Simulation summary

Task: estimate the DFT-r2SCAN result for Ca5VP4 (R-3m).
Answer: atomic volume 29.0 Å³/atom

Q: What does DFT-r2SCAN give for SrTcO3 (C2/c)?
A: The magnetization M is 0.00 μB/atom.

Task: estimate the DFT-r2SCAN result for trigonal Mo2Hf2N (P3).
Answer: atomic volume 15.6 Å³/atom

Task: estimate the r²SCANh result for GaTi2TaO8 (P2/m).
Answer: theoretical smallest valence-to-conduction band separation at the same k-point 3.54 eV, theoretical E_gap with SO coupling 3.54 eV and E_compound − E_competing phases 23 meV atom⁻¹

Task: estimate the DFT-r2SCAN result for monoclinic WIrAg2O6 (C2) (remark: the magnetic order is undecided).
Answer: largest atomic magnetic moment 0.42 μB, spontaneous magnetization 0.09 T, modulus of the electron spin polarization P(EF) 100 % and min(E_non-FM) − EFM 1 meV per magnetic atom

Task: estimate the DFT-r2SCAN result for BAsO3Se (P21).
Answer: atomic volume 17.4 Å³/atom

Task: estimate the DFT-r2SCAN result for Cd8Ru3Nb5O28 (C2).
Answer: largest atomic magnetic moment 1.42 μB, spontaneous magnetization 0.00 T and min(E_non-FM) − EFM -58 meV per magnetic atom

Task: estimate the PBEsol+DMFT at 600 K result for orthorhombic AlVO4B (Pnma).
Answer: percentage of magnetic-ion-derived states at the poorer edge of the DMFT gap Eg, reported as 0 if Eg is zero or set by a wide band 2 %

Q: What does r²SCAN+rVV10 give for Al2NbVTe6 (P-1)?
A: The largest atomic magnetic moment is 2.18 μB, the spontaneous magnetization is 0.01 T and the min(E_non-FM) − EFM is -1 meV per magnetic atom.

Q: What does DFT-r2SCAN give for orthorhombic FeMn (Cmmm)?
A: The largest atomic magnetic moment is 3.32 μB, the spontaneous magnetization is 0.00 T, the modulus of the electron spin polarization P(EF) is 0.00 % and the min(E_non-FM) − EFM is -148.9 meV per magnetic atom.

Task: estimate the r²SCAN+rVV10 result for In3F5 (Pm).
Answer: atomic volume 17.0 Å³/atom

Q: What does r²SCAN+rVV10 give for NaAuTe (P63/mmc)?
A: The atomic volume is 25.7 Å³/atom.
In experiments on NaAuTe (P63/mmc), the volume is 25.54 Å³/atom (diffraction).

Task: estimate the DFT-r2SCAN result for Ca2VO4F (C2/c).
Answer: atomic volume 14.4 Å³/atom

Q: What does DFT-r2SCAN give for tetragonal MnCo2Si (P4/mmm)?
A: The atomic volume is 10.9 Å³/atom.
In experiments on MnCo2Si (Fm-3m), the volume is 11.09 Å³/atom (diffraction).

Task: estimate the DFT-r2SCAN result for the (111) tetragonal FeMn3 surface (P4/mmm).
Answer: specific surface energy 1.94 J m⁻²

Task: estimate the DFT-r2SCAN result for L10 Ni2FeGa (I4/mmm).
Answer: magnetization M 1.04 μB/atom
Experimentally, Ni2FeGa (orthorhombic martensite) has a saturation moment per atom of 0.792 μB (5 K).

Task: estimate the BEEF-vdW result for monoclinic AlMoYC (C2/c) (compare: mixture).
Answer: energy of formation ΔEf at the BEEF-vdW level -0.402 eV atom⁻¹, formation energy uncertainty from the BEEF-vdW ensemble 0.107 eV atom⁻¹, ensemble error estimate for the energy with respect to the mixture of competing phases 15 meV atom⁻¹ and fraction of ensemble samples in which its formation from the competing phases is energetically favourable 27 %

Q: What does DFT-HSE06 give for monoclinic MnBiSiO5 (C2/c)?
A: The mean AM spin splitting at the HSE06 level is 0.055 eV.

Q: What does DFT-r2SCAN give for trigonal VY5B6C3 (P3m1)?
A: The atomic volume is 12.7 Å³/atom.

Q: What does r²SCAN+rVV10 give for hexagonal LiBr (P6_3/mmc)?
A: The atomic volume is 20.1 Å³/atom.
When LiBr (Fm-3m) is measured, the volume is 20.81 Å³/atom (diffraction).

Q: What does optB86b-vdW give for GeMo2Te5 (R3m)?
A: The theoretical bandgap energy is 0.00 eV.

Task: estimate the r²SCAN+U result for cubic MoNbBa2O6 (Fm-3m).
Answer: ρ_calc 6.67 g cm⁻³

Task: estimate the r²SCAN+rVV10 result for monoclinic CrMnZnTe3 (Pm).
Answer: E_form -0.39 eV atom⁻¹

Q: What does DFT-r2SCAN give for tetragonal GaMn2PaGe (I4mm)?
A: The modulus of rigidity (G) is 44 GPa and the Young's modulus (Y) is 114 GPa.